Task: estimate the GGA-PBE result for HfCrN2 (P4/mmm).
Answer: longitudinal acoustic velocity (polycrystalline average) 6.677 km s⁻¹, transverse acoustic velocity v<sub>T</sub> in polycrystalline form 3.966 km s⁻¹ and Debye temperature from elastic constants 594.8 K

Task: estimate the LAK result for FeS (P4/nmm) (at a pressure of 2 GPa) (remark: doubtful).
Answer: DOS within ~0.2 eV of E<sub>F</sub> 0.455 states/eV per atom and average band velocity magnitude at E<sub>F</sub> 3.682 10⁵ m/s

Q: What does r²SCAN give for calcite CaCO<sub>3</sub> (R-3c) (shear strain of +0.75% between the [1-100] and [0001] directions) (remark: doubtful)?
A: The conduction-band effective mass is 1.79 m0.

Measurements on GaN (P63mc) find a highest zone-centre phonon of 692 cm⁻¹ (300 K, inelastic x-ray scattering).
Task: estimate the SevenNet-0 (machine-learned potential) result for GaN (remark: without LO-TO splitting).
Answer: highest-frequency Γ mode without LO–TO splitting 633 cm^-1

Q: What does DFT-LDA give for HfZrCrN<sub>3</sub> (P3m1) (in the unit cell of HfZrTiN<sub>3</sub>)?
A: The DOS within ~0.2 eV of E<sub>F</sub> is 0.355 states/eV per atom, the degree of spin polarisation around E<sub>F</sub> is -4.50 % and the maximum local spin moment is 2.208 μB.

Task: estimate the HSEsol result for ZrSiC<sub>2</sub> (P6<sub>3</sub>mc).
Answer: calculated E<sub>gap</sub> 1.2 eV

Q: What does GGA-PBE give for InGaAl2O6 (R3)?
A: The calculated E<sub>gap</sub> is 2.9 eV.

Task: estimate the PET-OMat-S (machine-learned potential) result for Ta<sub>3</sub>WMo<sub>3</sub> (R3m) (biaxially strained by -2.25% in the (0001) plane).
Answer: average volume per atom 16 Å^3/atom

Q: What does rev-vdW-DF2 give for GeBi<sub>4</sub>Te<sub>7</sub> (P-3m1) (-1.5% uniaxial deformation along [0001], cell otherwise fixed)?
A: The average nearest-neighbor distance ⟨d<sub>NN</sub>⟩ is 3.071 Å, the smallest first-neighbour distance of germanium is 3.010 Å and the longest Ge bond length in the first coordination shell is 3.010 Å.

Experiment gives SnO (P4/nmm) a formation enthalpy of -280.7 kJ/mol, or -1.455 eV/atom (298 K).
Task: estimate the r²SCAN result for SnO (F-43m) (remark: doubtful: it includes the strain energy of another functional's geometry).
Answer: formation energy -0.8 eV atom⁻¹

Q: What does GGA-PBEsol give for Si<sub>4</sub>CGe<sub>3</sub> (Amm2) (+1% uniaxial deformation along [010], cell otherwise fixed)?
A: The calculated E<sub>gap</sub> is 0.0 eV.

Q: What does r²SCAN give for Cd<sub>5</sub>MnS<sub>5</sub>Se (P3m1) (at a pressure of 0.5 GPa)?
A: The total magnetic moment per atom is 0.4 Bohr magnetons per atom.

Q: What does GGA-PBE give for B2 CoSi?
A: The total magnetic moment per atom is 0.3 Bohr magnetons per atom.

Task: estimate the GGA-PBE result for SnGeSi<sub>4</sub>As<sub>8</sub> (Pm).
Answer: unit-cell parameter a 10.15 Å, lattice parameter b 3.807 Å, c 10.38 Å, volumetric mass density 4.151 g/cm3, average nearest-neighbor distance ⟨d<sub>NN</sub>⟩ 2.434 Å and interaxial angle β in the conventional cell 115.7 degrees

Q: What does DFT-LDA give for NbSn<sub>3</sub>S<sub>8</sub> (P-6m2) (remark: doubtful: it includes the strain energy of another functional's geometry)?
A: The formation energy is -0.5 eV atom⁻¹.

Task: estimate the r²SCAN result for LuB4 (P4/mbm).
Answer: formation energy -0.6 eV atom⁻¹

Task: estimate the PBE+D3(BJ) result for In4TeSeS2 (P3m1) (+1.5% biaxial strain in the (0001) plane).
Answer: unit-cell parameter a 4.097 Å, c 16.32 Å, volumetric mass density 5.109 g/cm3, average nearest-neighbor distance ⟨d<sub>NN</sub>⟩ 2.663 Å, smallest first-neighbour distance of sulfur 2.592 Å and longest S bond length in the first coordination shell 2.593 Å

Task: estimate the SevenNet-l3i5+D3(BJ) (machine-learned potential) result for Ga3B3N5As (Cm) (+2.4% uniaxial strain along [100]).
Answer: average volume per atom 11 Å^3/atom

Task: estimate the MACE-MPA-0 (machine-learned potential) result for Ta2CN (Cm).
Answer: formation energy -0.7 eV atom⁻¹

Q: What does DFT-LDA give for CoRuAl (F-43m)?
A: The total magnetic moment per atom is 0.7 Bohr magnetons per atom.

Q: What does r²SCAN give for HfSn3O8 (I-42m) (at 7.5 GPa)?
A: The hole conductivity effective mass (directional harmonic mean) is 1.517 m0.

Q: What does GGA-PBEsol give for KLiTa2O6 (R3) (remark: doubtful: the result may have an error that comes from the set-up or the analysis)?
A: The conduction-band effective mass is 1.32 m0.

Q: What does GGA-PBEsol give for Zr<sub>5</sub>TiN<sub>6</sub> (C2/m) (+3% axial strain in the [001] direction)?
A: The calculated E<sub>gap</sub> is 0.0 eV.

Q: What does GGA-PBE give for Ca2Cl3Br (P-6m2)?
A: The C33 is 104.6 GPa and the C44 is 4.52 GPa.

Q: What does r²SCAN give for CoAgCu (P3m1) (remark: not the ground state)?
A: The total magnetic moment per atom is 0.6 Bohr magnetons per atom.

In experiments on CaFeO3 (Pnma), the ordered moment is 3.5 μB (for Fe, the larger of two Fe moments, in a spiral model, at 15 K, by neutron diffraction, on a powder).
Task: estimate the GGA-PBE result for cubic perovskite CaFeO3 (Pm-3m).
Answer: DOS within ~0.2 eV of E<sub>F</sub> 0.212 states/eV per atom, degree of spin polarisation around E<sub>F</sub> -27.04 % and maximum local spin moment 2.833 μB

Task: estimate the revTPSS result for NbMoN2 (P-3m1) (-2% uniaxial strain along [0001]).
Answer: DOS within ~0.2 eV of E<sub>F</sub> 0.398 states/eV per atom

Q: What does PBE+D3(BJ) give for MgZnO2 (R3m)?
A: The formation energy is -2.0 eV atom⁻¹.

Q: What does r²SCAN give for LaHfNO2 (I212121)?
A: The average volume per atom is 14 Å^3/atom.

Q: What does SevenNet-l3i5 (machine-learned potential) give for In<sub>2</sub>PSb (P3m1) (+1.5% axial strain in the [0001] direction)?
A: The lowest optical phonon frequency at Γ (imaginary shown as negative) is 48.16 cm^-1.

Task: estimate the WC result for IrNi<sub>3</sub>Si<sub>4</sub> (Pm).
Answer: DOS within ~0.2 eV of E<sub>F</sub> 0.275 states/eV per atom

Task: estimate the GGA-PBE result for MnPdPtNi (Pmmm) (in the unit cell of MnCoPtNi).
Answer: average band velocity magnitude at E<sub>F</sub> 3.105 10⁵ m/s, maximum local spin moment 3.415 μB, free-carrier plasma energy averaged over all directions 5.835 eV and (ρλ)_avg over directions 7.449 10⁻¹⁶ Ω m²